First-principles data

Task: estimate the HLE16 result for CaMnCr4Se8 (F-43m) (-0.5% uniaxial strain along [111]).
Answer: net magnetic moment μ 1.21 μB/atom

Task: estimate the r2SCAN+rVV10 result for FeAuF6 (R-3).
Answer: net magnetic moment μ 0.38 μB/atom

Q: What does DFT (LDA) give for BaIrPdO6 (P312) (-1.6% biaxial strain in the (0001) plane)?
A: The net magnetic moment μ is 0.29 μB/atom.

Task: estimate the r2SCAN+rVV10 result for stannite CuMn2InSe4 (-0.75% biaxial strain in the (001) plane).
Answer: net magnetic moment μ 0.00 μB/atom

Task: estimate the optB88-vdW result for PdCo8 (I4/mmm).
Answer: net magnetic moment μ 1.50 μB/atom

Task: estimate the r2SCAN+rVV10 result for YCo2Sn (Fm-3m).
Answer: net magnetic moment μ 0.31 μB/atom

Q: What does r2SCAN+D3(BJ) give for Rb2VF4 (I4/mmm) (+1% biaxial strain in the (001) plane)?
A: The net magnetic moment μ is 0.00 μB/atom.

Q: What does WC give for MnCoRhSn (Pmmm)?
A: The net magnetic moment μ is 1.20 μB/atom.
Measurements on MnCoRhSn (F-43m) find a saturation moment per atom of 1.208 μB (5 K, SQUID magnetometry).

Task: estimate the DFT (PBEsol) result for TaCo (Pm-3m) (on the lattice of VCo).
Answer: net magnetic moment μ 0.00 μB/atom

Task: estimate the mBEEF result for TiCo4Ga (F-43m) (remark: doubtful).
Answer: net magnetic moment μ 0.65 μB/atom

Q: What does TM give for Zr2VAl3 (R-3m)?
A: The net magnetic moment μ is 0.11 μB/atom.

Q: What does r2SCAN+rVV10 give for Zn5NiO6 (C2/m) (+4.5% shear strain between [100] and [010])?
A: The net magnetic moment μ is 0.17 μB/atom.

Q: What does DFT (LDA) give for TiIrCo4 (F-43m)?
A: The net magnetic moment μ is 0.90 μB/atom.

Task: estimate the OFR2 result for ErCu4Zn (F-43m).
Answer: net magnetic moment μ 0.45 μB/atom

Q: What does DFT (LDA) give for MnPtH6 (R-3)?
A: The net magnetic moment μ is 0.00 μB/atom.

Task: estimate the DFT (PBEsol) result for DyAg3Ga2 (P6/mmm).
Answer: net magnetic moment μ 0.79 μB/atom

Q: What does DFT (LDA) give for Pb2MnO2Cl2 (I4/mmm)?
A: The net magnetic moment μ is 0.66 μB/atom.

Q: What does DFT (r2SCAN) give for FeWF6 (Fm-3m)?
A: The net magnetic moment μ is 0.25 μB/atom.

Task: estimate the DFT (r2SCAN) result for HfNb2V3N6 (P312) (remark: doubtful).
Answer: net magnetic moment μ 0.08 μB/atom

Q: What does SCAN give for Ba2IrNiO6 (Fm-3m)?
A: The net magnetic moment μ is 0.50 μB/atom.

Q: What does MS-PBEl give for VFeSb (P6_3/mmc) (+3% uniaxial strain along [1-100], other dimensions held) (remark: doubtful)?
A: The net magnetic moment μ is 0.54 μB/atom.

Task: estimate the DFT (LDA) result for NiFBr (P2_1/m).
Answer: net magnetic moment μ 0.67 μB/atom

Task: estimate the DFT (LDA) result for MoVSe4 (P-6m2).
Answer: net magnetic moment μ 0.06 μB/atom

Q: What does hybrid DFT (HSE06) give for MnSF (P3m1) (remark: not the ground state)?
A: The net magnetic moment μ is 1.33 μB/atom.

Q: What does rVV10 give for NiVF6 (R-3) (remark: not the ground state)?
A: The net magnetic moment μ is 0.38 μB/atom.

Task: estimate the r2SCAN+rVV10 result for CrFe4Pd (F-43m).
Answer: net magnetic moment μ 2.53 μB/atom

Q: What does DFT (PBEsol) give for quaternary Heusler MnCoNiSn (+1% biaxial strain in the (001) plane, other dimensions held)?
A: The net magnetic moment μ is 1.21 μB/atom.
Experimentally, unstrained MnCoNiSn (F-43m) has a saturation moment per atom of 1.2 μB (5 K, magnetisation isotherm to 50 kOe).

Task: estimate the DFT (LDA) result for Mn5SSe3Te (R3m) (on the lattice of Zn5SSe3Te).
Answer: net magnetic moment μ 2.37 μB/atom

Q: What does hybrid DFT (HSE06) give for Sc2CoRu2Ir (C2/m)?
A: The net magnetic moment μ is 0.33 μB/atom.

Task: estimate the TPSS result for Pb2VO4 (I4/mmm).
Answer: net magnetic moment μ 0.14 μB/atom

Q: What does hybrid DFT (HSE06) give for Fe3GaZn2 (P6/mmm) (on the lattice of Fe3GaSn2)?
A: The net magnetic moment μ is 0.00 μB/atom.

Task: estimate the r2SCAN+rVV10 result for MnSn (P6/mmm).
Answer: net magnetic moment μ 1.25 μB/atom